tungsten telluride [P-6m2] by r2SCAN-L (remark: doubtful: it includes the strain energy of another functional's geometry) → formation energy -0.08 eV/atom; vs experimental value: WTe2 (Pmn21): formation enthalpy = -38 kJ/mol (single crystal, 298.15 K, fluorine combustion calorimetry)
C6HBr2N3O6 [C2] by r2SCAN+D3(BJ) → lattice constant a 10.06 Å, lattice constant b 8.070 Å, lattice constant c 6.275 Å, density 2.454 g/cm³, mean distance to the nearest neighbour 1.323 Å, β of the conventional cell 99.97 °; vs experimental value: a = 10.404, b = 8.095, c = 6.319 Å (296.2 K, X-ray diffraction, on the paper's own axes)
Ag2CuSc3 [P-3m1] by MACE-MPA-0 (machine-learned potential) → elastic constant C44 30.05 GPa, Poisson's ratio (Hill average) 0.301, longitudinal speed of sound in a polycrystal 4.475 km/s, transverse speed of sound in a polycrystal 2.388 km/s, elastic Debye temperature 295.5 K
Co4MnPd4 [I4/mmm], lattice parameters set to MnCo4Ni4 values by PBEsol → net magnetic moment 1.10 μB/atom
In4NP3 [Pmm2] by r²SCAN → lattice constant a 4.011 Å, lattice constant b 8.088 Å, lattice constant c 5.625 Å, density 5.152 g/cm³, mean distance to the nearest neighbour 2.369 Å
O10Sr4Zr3 [I4/mmm] by SCAN → calculated band gap 3.81 eV
Ge4NiRuY2 [Amm2] by r²SCAN → elastic Debye temperature 253.0 K
Mo3Se2Te6Zr [P3m1] by LDA → density of states within about 0.4 eV of the Fermi level 0.308 states/eV per atom
Hg4Cd2SeTe5 [Cm] by r²SCAN → formation energy -0.33 eV/atom
BiCr2Te6 [P-31m] by LDA → volume 26.4 Å³/atom
LN-type zinc metatitanate by r²SCAN → volume 10.3 Å³/atom
Ag2GaGeO6Y [C2] by r²SCAN → mean electron effective mass 0.47 m_e
NaO5PZr [C2/c], (001)-plane biaxial strain: +3.6% by r²SCAN → onset of strong absorption (10 per μm) 5.145 eV, reflectance at 589 nm 8.243 %, refractive index at 589 nm 1.806, extinction coefficient at 589 nm 0.000, refractive index at 193 nm 1.566
Al3Ca4Rh [Pmm2] by SevenNet-l3i5 (machine-learned potential) → volume 27.0 Å³/atom
Co3Mo5Ni2 [Cm], external pressure of 10 GPa by HSE06 → calculated band gap 0.00 eV
Pt3Sn [Pmmn], lattice parameters set to Ni3Sn values by r²SCAN → calculated band gap 0.00 eV